Task: estimate the DFT-PBE result for an arsenic atom occupying a silicon lattice site (As_Si) (site 1 of 3) in GeSi7 [R3] (-1.5% biaxial strain in the (0001) plane (cubic {111}), 1 in 28 substituted).
Answer: electronic DOS in a window of about ±0.4 eV centered on the Fermi energy 0.186 states/eV per atom

Q: What does EAM (force field) give for the (101) surface of γ-TiCu [P4/nmm] (13.8 Å film)?
A: The surface energy per unit area is 1.65 J/m2.

Task: estimate the PET-OMat-S (machine-learned potential) result for In2Sc4AlN7 [Imm2].
Answer: highest zone-center phonon frequency of the computed cell 658.7 cm⁻¹

Q: What does HSE06@PBE give for a sheet of rhombohedral molybdenum(IV) selenide (2L) (remark: doubtful: the step to a band edge, which was taken from another method's bands, may not hold here)?
A: The electron affinity is 3.63 eV.

Q: What does DFT-PBEsol give for the (0 1 0) facet of double perovskite MgLa2TiO6 (film 11.1 angstroms in thickness)?
A: The mean NN distance is 2.024 Å, the vertical distance between the film's topmost and bottommost nuclei is 10.26 Å and the shortest interatomic distance is 1.825 Å.

Q: What does DFT-PBEsol give for the (1 1 0) facet of zinc-blende gallium monoarsenide (film 12.1 angstroms in thickness)?
A: The electron affinity is 4.11 eV.
When it is measured, the electron affinity is 4.07 eV (single crystal, (110) face, photoelectric threshold minus gap).

Q: What does HSEsol give for a sheet of Sb2S3 (diantimony trisulfide) [R-3m] (2L)?
A: The computed Eg^dir is 0.935 eV.
Measurements on bulk Sb2S3 (Pnma) find a smallest direct gap of 1.72 eV (single crystal, optical absorption).

Q: What does DFT-PBE give for the (11-20) surface of RuCuAl4 [R-3m] (6.1 Å film) (remark: doubtful: it includes the strain energy of another functional's geometry)?
A: The surface energy per unit area is 1.47 J/m2.

Q: What does DFT-PBEsol give for Pt3Pd2 [C2/m] (remark: doubtful)?
A: The electronic DOS in a window of about ±0.4 eV centered on the Fermi energy is 1.525 states/eV per atom.

Q: What does DFT-PBEsol give for InAl5Sb6 [P2]?
A: The computed max. energy gap near EF is 1.042 eV and the computed energy separation between the highest filled and lowest empty states is 1.042 eV.

Task: estimate the DFT (LDA) result for InGa5Se6 [Cm] (remark: doubtful: it includes the strain energy of another functional's geometry).
Answer: formation energy -0.52 eV/atom

Q: What does HSE06@PBE give for BiSb3S3Te3 [Cm]?
A: The computed bandgap energy is 0.83 eV.

Task: estimate the DFT (LDA) result for a sheet of Mo3S4Se2 [Cm] (1-layer) (remark: doubtful).
Answer: IP 6.09 eV

Q: What does DFT-PBE give for a (010) film of TiSi (about 8 Å thick)?
A: The electronic DOS in a window of about ±0.2 eV centered on the Fermi energy is 0.867 states/eV per atom.

Task: estimate the PET-OMat-S+D3(BJ) (machine-learned potential) result for a sheet of HfZr2Se6 [P-31m] (1-layer).
Answer: formation energy -1.23 eV/atom

Q: What does DFT (LDA) give for the (0 0 1) facet of K2NiF4-type Ba2RuO4 [I4/mmm] (film 13.3 angstroms in thickness) (remark: doubtful: it includes the strain energy of another functional's geometry)?
A: The surface energy per unit area is 0.58 J/m2.

Task: estimate the RPBE result for the (11-20) facet of BeGeAs2 [R3m] (film 5.7 angstroms in thickness).
Answer: electron work function 5.12 eV

Task: estimate the SevenNet-0 (machine-learned potential) result for tetragonal calcium titanium trioxide [I4/mcm].
Answer: V/N 11.5 Å^3/atom
As measured, CaTiO3 (I4/mcm) has a volume of 11.76 Å³/atom (298 K, diffraction).

Q: What does DFT-PBEsol give for a silicon atom occupying an aluminum lattice site (Si_Al) in Nb4AlC3 MAX phase (25% Si-doped)?
A: The electronic DOS in a window of about ±0.4 eV centered on the Fermi energy is 0.340 states/eV per atom.

Task: estimate the DFT-r2SCAN result for the (0001) facet of beta-trisilicon tetranitride (film 4.4 angstroms in thickness) (remark: doubtful: it includes the strain energy of another functional's geometry).
Answer: surface energy per unit area 3.18 J/m2
In experiments on Si3N4 (phase not stated), the mean surface energy is 1.8 J/m² (powder, clean, not oxidised).

Q: What does revTPSS give for a copper atom occupying a magnesium lattice site (Cu_Mg) (site 3 of 3) in MgZnO2 [Pm] (1 of 6 replaced)?
A: The total spin moment ms of the cell is 1 μ_B and the largest local magnetic moment (spin contribution) is 0.616 μ_B.

Task: estimate the DFT-r2SCAN result for a sodium atom occupying a zirconium lattice site (Na_Zr) (site 2 of 2) in Zr3Ta2C5 [C2/m] (1 of 9 replaced).
Answer: electronic DOS in a window of about ±0.4 eV centered on the Fermi energy 0.188 states/eV per atom

Task: estimate the vdW-DF-cx result for the (10-10) facet of TaNbC2 [R-3m] (film 5.5 angstroms in thickness).
Answer: electron work function 4.04 eV

Q: What does HSE06@PBE give for a neutral gallium-on-indium antisite (Ga_In) (site 1 of 4) in In4YGaAl6N12 [P1] (simulation box of 24 atoms)?
A: The computed max. energy gap near EF is 2.921 eV and the computed energy separation between the highest filled and lowest empty states is 2.921 eV.